Simulation summary

MgZn3O4 in Amm2, -1.6% uniaxial strain along [010] / PET-OMat-S (machine-learned potential) / mean atomic volume 12.3 Å³ per atom
CaZrPt4 in F-43m / PET-OMat-S (machine-learned potential) / mean atomic volume 18.2 Å³ per atom
ZrSi3Ge4 in Cm / DFT (r2SCAN) / mean atomic volume 18.7 Å³ per atom
CoNiB in Ima2, -1.6% biaxial strain in the (001) plane / DFT-PBEsol / mean atomic volume 8.2 Å³ per atom
ZnMnSSe in R3m / DFT-PBEsol (remark: not the ground state) / mean atomic volume 17.3 Å³ per atom
YGaN2 in Pmc21 / PET-OMAD-S+D3(BJ) (machine-learned potential) / mean atomic volume 13.9 Å³ per atom
Sr2NCl (strontium nitride chloride) in R-3m / PET-MAD-S 1.6 (machine-learned potential) / mean atomic volume 23.2 Å³ per atom; vs measured: volume = 22.81 Å³/atom (diffraction)
Fe5Co3Ni2 in Cmmm / DFT (r2SCAN) / mean atomic volume 11.5 Å³ per atom